Within PBEsol, MnPtNi4 in P2/m is found to have a volume of 11.6 Å³/atom.
Within N12, NbIr in P4/mmm (+1.6% biaxial strain in the (110) plane) is found to have a volume of 15.8 Å³/atom. Experimentally, unstrained NbIr (P4/mmm) has a volume of 15.66 Å³/atom (diffraction).
HfTa2 in P-62m was studied in GAM, where its volume equals 19.8 Å³/atom.
Within PBEsol, CdBe3SeTe3 in R3m (at 2 GPa) is found to have a volume of 22.7 Å³/atom.
Ag4Al in I4/m was studied in PBEsol, where its volume equals 16.3 Å³/atom.
Within r2SCAN, Cd2Mg3S3Se2 in R3m is found to have a volume of 25.1 Å³/atom.
GaAlPAs in R3m was studied in r2SCAN, where its volume equals 21.6 Å³/atom.
CsPbSb in R3m was studied in r2SCAN, where its volume equals 43.7 Å³/atom.
Within PBEsol, Sc2CuPd in Fm-3m is found to have a volume of 17.0 Å³/atom.
TaNb2Mo3 in P4/mmm was studied in PET-OMAD-S (machine-learned potential), where its volume equals 16.3 Å³/atom.
Ti2MoAu in P4/mmm was studied in OFR2, where its volume equals 16.0 Å³/atom.
Within r²SCAN+rVV10, In2Si4O11 in P-1 is found to have a volume of 14.6 Å³/atom.
Ti5S2Se6Te2 in P3m1 (+2% biaxial strain in the (0001) plane) was studied in vdW-DF3-opt2, where its volume equals 22.5 Å³/atom.
C16 Zr2Ni in I4/mcm was studied in EAM (force field), where its volume equals 17.8 Å³/atom. Experimentally, it has a volume of 18.32 Å³/atom (diffraction).
Ga2AlPAs2 in P3m1 was studied in GFN1-xTB (tight binding), where its volume equals 22.8 Å³/atom.
wurtzite GaAs in P63mc was studied in GFN1-xTB (tight binding), where its volume equals 24.1 Å³/atom. As measured, GaAs (F-43m) has a volume of 22.59 Å³/atom (diffraction).
Within optPBE-vdW, cubic CaSiO3 perovskite in Pm-3m (+1.5% biaxial strain in the (110) plane) is found to have a volume of 9.6 Å³/atom. When unstrained CaSiO3 (P-1) is measured, the volume is 12.56 Å³/atom (diffraction).
Within PBEsol, NaRbS in P42/mmc is found to have a volume of 31.6 Å³/atom. In experiments on NaRbS (P4/nmm), the volume is 27.78 Å³/atom (diffraction).
ZrSiC2 in P63mc (-1.5% biaxial strain in the (0001) plane) was studied in vdW-DF2, where its volume equals 13.8 Å³/atom.
Within rVV10, HfSnTe4 in P3m1 is found to have a volume of 33.0 Å³/atom.
MoF5 in C2/c was studied in r²SCAN+rVV10, where its volume equals 13.1 Å³/atom. Experiment gives MoF5 (C2/m) a volume of 14.65 Å³/atom (diffraction).
In4As3Sb in R3m (-0.5% biaxial strain in the (0001) plane) was studied in PET-OMAD-S (machine-learned potential), where its volume equals 29.6 Å³/atom.
ReNi8 in I4/mmm was studied in PBEsol, where its volume equals 10.8 Å³/atom.
SrPbP in P4/nmm was studied in r2SCAN, where its volume equals 30.2 Å³/atom.
V5Mo in P-3m1 (+1.2% biaxial strain in the (0001) plane) was studied in r²SCAN+D3(BJ)-ATM, where its volume equals 13.5 Å³/atom.
Within HSEsol, CaCu5-type SrPt5 (+2.4% biaxial strain in the (10-10) plane) is found to have a volume of 18.6 Å³/atom. In the lab, unstrained SrPt5 (P6/mmm) shows a volume of 18.35 Å³/atom (diffraction).
Within HSEsol, TiTa3Si2 in Fmm2 (+1.5% biaxial strain in the (001) plane) is found to have a volume of 15.9 Å³/atom.
TiTa5C3 in R3 was studied in SG4, where its volume equals 13.5 Å³/atom.
AgCu in Pm-3m was studied in WC, where its volume equals 14.2 Å³/atom.
SrFePtP2 in I-4m2 was studied in vdW-DF3-opt2, where its volume equals 17.7 Å³/atom.
Within r²SCAN+SOC, Sr4SnTe5 in I4/mmm is found to have a volume of 36.8 Å³/atom.
Sn2STe in Cm was studied in PET-MAD-S 1.6 (machine-learned potential), where its volume equals 29.4 Å³/atom.